First-principles data

Compound	Space group	Method	Volume [Å³ per atom]	experiment
Tl2PdBrF3	Amm2	r2SCAN	22.1	-
K2PdCl4 (potassium tetrachloropalladate(II))	P4/mmm	r2SCAN+rVV10	28.1	volume 28.77 Å³/atom (diffraction)